Formula & Symmetry & Case & Method & Result & measured \\
\hline
OsTc2C & P3m1, No. 156 & - & r2SCAN meta-GGA & average volume per atom 11.9 Å³ per atom & - \\
cadmium orthovanadate & C2/m, No. 12 & - & HSE06 hybrid DFT & computed minimum direct energy gap 4.21 eV & - \\
NiKSbO4 & Cm, No. 8 & - & r2SCAN meta-GGA & E_f -1.57 eV/atom & - \\
marcasite-type NiSe2 & Pnnm & - & r2SCAN meta-GGA & theoretical density 6.43 g/cm³; energy relative to competing phases -32 meV/atom; cohesive energy 3.56 eV/atom & density = 6.72 g/cm³ (kullerudite, calculated from cell, X-ray) \\
strontium disilicide & P4_332, No. 212 & - & a learned potential & energy above this phase of the lowest-lying other polymorph found by crystal structure prediction (both optimised with a machine-learned force field) 1 meV/atom & - \\
ScCo2KO4 & P-3m1, No. 164 & - & r²SCAN+rVV10 & theoretical density 4.44 g/cm³; energy relative to competing phases 75 meV/atom; cohesive energy 5.40 eV/atom & - \\
HB3O5 & P2_1, No. 4 & - & DFT (PBE) & average volume per atom 7.0 Å³ per atom & - \\
BiLiCs2F6 & Fm-3m, No. 225 & - & r²SCAN+rVV10 & E_f -2.91 eV/atom & - \\
Al2Os2SrB & P4/mmm, No. 123 & - & r2SCAN meta-GGA & E_f -0.42 eV/atom & - \\
Mg2La3SbO9 & P1, No. 1 & - & r2SCAN meta-GGA & magnetic moment per atom 0.00 μ_B/atom & - \\
Rb2Cr3Mo3S6 & P-6 & - & r²SCAN+rVV10 & theoretical density 4.61 g/cm³; energy relative to competing phases 111 meV/atom; cohesive energy 4.40 eV/atom & - \\
CdTlO2Cl & R-3m, No. 166 & - & r²SCAN+rVV10 & computed band gap of the free-standing monolayer 0.76 eV & - \\
CuIr2Os7 & P-6m2, No. 187 & - & DFT (PBE) & computed bandgap 0.00 eV & - \\
lithium cadmium borate & P-1, No. 2 & - & r²SCANh & average volume per atom 10.9 Å³ per atom & volume = 10.99 Å³/atom (diffraction) \\
ZnRb2SiS4 & C2, No. 5 & - & r²SCAN+rVV10 & theoretical density 3.02 g/cm³; energy relative to competing phases 18 meV/atom; cohesive energy 3.77 eV/atom & - \\
Mn2Fe2AuZn & P4/nmm & - & r2SCAN meta-GGA & theoretical density 9.60 g/cm³; energy relative to competing phases 103 meV/atom; cohesive energy 3.53 eV/atom; total density of states (TDOS) at E_F 0.39 per eV per atom & - \\
Sm30O46 & C2/m, No. 12 & - & r2SCAN meta-GGA & average volume per atom 14.7 Å³ per atom & - \\
D019 Co3V & - & - & r2SCAN meta-GGA & maximum local moment m_max 1.26 μB; volume magnetization μ_0M 0.54 T; absolute DOS spin polarization at E_F 61 % & - \\
Ga5PdSc3 & P-62m, No. 189 & spin polarisation off & r2SCAN meta-GGA & E_f -0.79 eV/atom & - \\
VZnCuSe4 & I-4, No. 82 & - & r²SCAN+rVV10 & theoretical density 5.20 g/cm³; cohesive energy 3.61 eV/atom; total density of states (TDOS) at E_F 0.117 per eV per atom & - \\
Be3Cr & P6_3/mmc, No. 194 & spin polarisation off & r2SCAN meta-GGA & shear modulus μ 124 GPa; Young's modulus (Y) 295 GPa & - \\
Pd2Mn2Rb3F12 & Pmm2, No. 25 & - & r²SCAN+U & theoretical density 4.52 g/cm³; energy relative to competing phases 55 meV/atom; total density of states (TDOS) at E_F 0.04 per eV per atom & - \\
SrSn(PO4)2 & C2/c & - & HSE06 hybrid DFT & average volume per atom 13.5 Å³ per atom & volume = 13.23 Å³/atom (293 K, diffraction) \\
zirconium oxide & P4_2/nmc, No. 137 & - & r2SCAN meta-GGA & K_0 188 GPa & ZrO2 (phase not stated): bulk modulus = 212 GPa \\